VW2TaS8 (P3m1); HSE06+D3(BJ); density of states within about 0.4 eV of the Fermi level: 0.099 states/eV per atom; spin polarisation near the Fermi level: -13.52 %; largest spin moment on one atom: 1.177 μB
Mg6In2N (Fm-3m), (111) surface, 5.1 Å film; r2SCAN; theoretical band gap: 0.00 eV
BeZn3S2Se2 (R3m); HSE06; formation energy: -0.93 eV per atom
GeBi₄Te₇ (P-3m1), Si-on-Te substitution (site 2 of 4), site fraction 1/21; HSE06; theoretical widest gap near the Fermi level: 0.436 eV; theoretical gap between filled and empty levels: 0.000 eV; vs measured: undoped GeBi4Te7 (P-3m1): band gap = 0.21 eV (powder, temperature dependence of resistivity in the intrinsic region)
SrAl₂Te₄, slab cut parallel to the (100) plane, roughly 12 angstroms thick, using the ordered phase's crystallographic axes, outermost tellurium atoms replaced by selenium; HSE06; theoretical band gap: 2.68 eV
Mg₂MnI₆ (P-31m); rVV10; bulk modulus: 20 GPa
HfZrSn (P-62m); r2SCAN; density of states within about 0.2 eV of the Fermi level: 0.473 states/eV per atom
SrH2PbO2Br2 (Cm), (010) surface, 10.1 Å film; LDA (remark: doubtful: it includes the strain energy of another functional's geometry); surface energy: 0.52 J/m²
Pb₃Ga₃Ge₂SbO₁₄ (P321), Sc-on-Pb substitution, site fraction 1/6; LDA; theoretical widest gap near the Fermi level: 2.765 eV; theoretical gap between filled and empty levels: 0.000 eV
Li₂NbF₆ (P-31m), (10-10) surface, t_film = 17.1 Å; r2SCAN+SOC (remark: doubtful: a missing or small moment may come from starting with too little spin, or none); work function: 2.83 eV
filled beta-Mn-type Mo₃Pd₂N, C-on-N substitution, site fraction 1/4; r2SCAN; lattice constant a: 6.832 Å; mean distance from the doped site to its 6 nearest neighbours: 2.142 Å; change in volume per atom: 0.361 %
CaTiF₅ (C2/c), Cl-on-F substitution (site 1 of 3), site fraction 1/20; r2SCAN+rVV10; net spin moment of the cell: 4 μB; largest spin moment on one atom: 0.750 μB
LaAl₂C₂ (P-3m1), neutral La vacancy, 30-atom simulation cell; PBEsol; density of states within about 0.4 eV of the Fermi level: 0.181 states/eV per atom
Rb₂TeSe₂ (Cmc2₁), (110) surface, t_film = 19.0 Å; r2SCAN; electron affinity: 2.88 eV
MgScPd4Sn2 (R-3m); PET-OMat-S (machine-learned potential); shear modulus (Hill average): 30.18 GPa; Young's modulus (Hill average): 83.21 GPa; elastic constant C11: 173.7 GPa; elastic constant C12: 92.45 GPa; elastic constant C13: 75.80 GPa; elastic constant C33: 191.8 GPa
Mo₂V₂Se₇Te (Cm), Sc-on-vanadium substitution (next to 4 Se and 2 Te), site fraction 1/4; HSE06; net spin moment of the cell: 3.328 μB; largest spin moment on one atom: 1.568 μB; density of states within about 0.4 eV of the Fermi level: 0.228 states/eV per atom; spin polarisation near the Fermi level: 14.18 %
Mg₃Ga₂Al, slab cut parallel to the (010) plane, ~7 Å thick ({001} of the parent tetragonal lattice); r2SCAN-L; work function: 3.53 eV
Pt₅Ni (P-62m), (10-10) surface, t_film = 4.1 Å; PET-OMat-S (machine-learned potential); surface energy: 1.95 J/m²
TaNb₃Ru₄ (P4/mmm), (110) surface, t_film = 4.3 Å; PBEsol; work function: 4.43 eV
Ba2Ga3Sn (Pmm2); r2SCAN; lattice constant a: 4.504 Å; lattice constant b: 5.173 Å; lattice constant c: 7.819 Å
InGaAsSb (Pmn2₁), Pb-on-Ga substitution, site fraction 1/8; r2SCAN; substitution energy: 1.17 eV
Ti₂VCN₂ (I4/mmm), Ni-on-vanadium substitution, site fraction 1/5; MACE-MPA-0 (machine-learned potential); substitution energy: 3.46 eV
NiSeO₄ (Cmcm), Te-on-Se substitution, site fraction 1/6; HSE06; theoretical widest gap near the Fermi level: 3.612 eV; theoretical gap between filled and empty levels: 3.612 eV; net spin moment of the cell: 12 μB; largest spin moment on one atom: 1.754 μB
Sn3S4Se2 (C2/m), sheet, 1 layer; LDA; formation energy: -0.38 eV per atom